We ran RPBE against the same mixture relaxed again on TiSn<sub>2</sub>O<sub>4</sub> (space group #135) (compare: mixture) and found that its E<sub>RPBE</sub>(compound) − E<sub>RPBE</sub>(competing-phase mixture) is -37 meV per atom.
When SrCN2 (R-3m) is measured, the volume is 17.12 Å³/atom (293 K, diffraction). We ran DFT-r2SCAN on beta-SrCN2 (space group R-3m) and found that its volume is 17.2 Å^3/atom.
We ran RPBE on Cu<sub>11</sub>Al<sub>9</sub> (space group #10) and found that its N adsorption energy (RPBE) is -0.62 eV.
When Sr3In3Al (space group C2/m) is calculated with r2SCAN+rVV10, the volume is 31.9 Å^3/atom.
We ran DFT-r2SCAN on neutral Va<sub>S</sub> in Rb<sub>3</sub>SbS<sub>3</sub> (space group #198) and found that its change in net spin moment caused by a single vacancy is 0.00 Bohr magnetons.
We ran DFT-r2SCAN on Mn<sub>7</sub>Os<sub>3</sub> (space group #4) and found that its magnetic moment per atom is 0.00 μB per atom.
When Tl<sub>2</sub>VO<sub>3</sub> (space group #36) is calculated with r2SCAN+U, the computed smallest valence-to-conduction band separation at the same k-point is 0.36 eV.
When the (103) Cu2PrGe2 surface (space group I4/mmm, no. 139) is calculated with the study of adsorption in HSE06+D4 (starting from r2SCAN's structures), the energy of adsorption of COOH from the D4-corrected HSE06 hybrid functional is -1.50 eV, the adsorption energy of COOH relative to that of HCOO at the HSE06-D4 level is 1.06 eV and the energy of adsorption of HCOO from the D4-corrected HSE06 hybrid functional is -2.57 eV.
We ran DFT-r2SCAN on ScPdZn<sub>2</sub> (space group #225) and found that its G-modulus is 35.5 GPa and its Young's modulus is 96.9 GPa.
We ran r2SCAN+U+rVV10 on Mn<sub>3</sub>WO<sub>6</sub> (space group #148) and found that its ρ<sub>calc</sub> is 6.22 g/cm3 and its energy relative to the most stable decomposition products is 22 meV per atom.
When the (20-21) surface of Ru3Rh (space group P63/mmc) is calculated with DFT-r2SCAN, the electron work function is 4.96 eV.
We ran DFT-HSE06 on BaSrMgWO<sub>6</sub> (space group #216) and found that its magnetic moment per atom is 0.00 μB per atom.
When Ag2CdSiTe4 (space group I-42m) is calculated with a fit to the RPA's screening (on r2SCAN's bands), the inverse screening length is 1.15 Å⁻¹.
When PtGeTe (space group P213) is calculated with r2SCAN+rVV10, the volume is 20.6 Å^3/atom.
When the (001) surface plane of alpha-MgPd<sub>3</sub> is calculated with DFT-r2SCAN, the surface formation energy is 1.60 J/m^2.
When LaNiB<sub>3</sub>O<sub>7</sub> (space group #67) is calculated with r2SCANh, the largest site-resolved magnetic moment is 1.68 Bohr magnetons, the magnetisation μ<sub>0M</sub> is 0.00 T and the FM stabilisation energy against the most favourable competing order is -5 meV per magnetic atom.